Li2Mg2TlGaO6 (C2), +1.5% biaxial strain in the (001) plane; DFT (PBEsol); average volume per atom 10.2 A^3/atom
Fe3TiSi2 (P-3m1); r2SCAN meta-GGA; average volume per atom 10.9 A^3/atom
Zn3SSeTe (Cm); DFT-LDA; average volume per atom 22.4 A^3/atom
AuSbSn (P4/nmm); r2SCAN meta-GGA; average volume per atom 25.0 A^3/atom
Ba2Ga (I4/mmm); vdW-DF2; average volume per atom 46.3 A^3/atom
CaPtSiN (P4/nmm); DFT-LDA; average volume per atom 15.4 A^3/atom
CaAg3Au2 (Imm2); PET-OMAD-S (machine-learned potential); average volume per atom 19.2 A^3/atom
W2Al2S5O3 (P1); HSE06 hybrid DFT; average volume per atom 16.5 A^3/atom
Ba2HfFeO6 (Fm-3m); SCAN; average volume per atom 13.2 A^3/atom
Ti2AsS2 (C2/m); r2SCAN+D3(BJ); average volume per atom 18.4 A^3/atom
ZnAl2O4 (Imma); DFT (PBEsol); average volume per atom 9.5 A^3/atom; vs lab value: ZnAl2O4 (Fd-3m): volume = 9.44 Å³/atom (diffraction)
InN (F-43m), +0.8% biaxial strain in the (001) plane; GFN1-xTB (tight binding); average volume per atom 17.5 A^3/atom; vs lab value: unstrained InN (P63mc): volume = 15.39 Å³/atom (diffraction)
ZrTa3Nb4 (P4/mmm); DFT (PBEsol); average volume per atom 18.0 A^3/atom
K2TeBr4 (I4/mmm); PET-MAD-S 1.6 (machine-learned potential); average volume per atom 36.1 A^3/atom
MgIn2Se4 (I-42m); MACE-MPA-0+D3(BJ) (machine-learned potential); average volume per atom 28.1 A^3/atom
Sr2Ag2Al (Immm); r2SCAN meta-GGA; average volume per atom 27.2 A^3/atom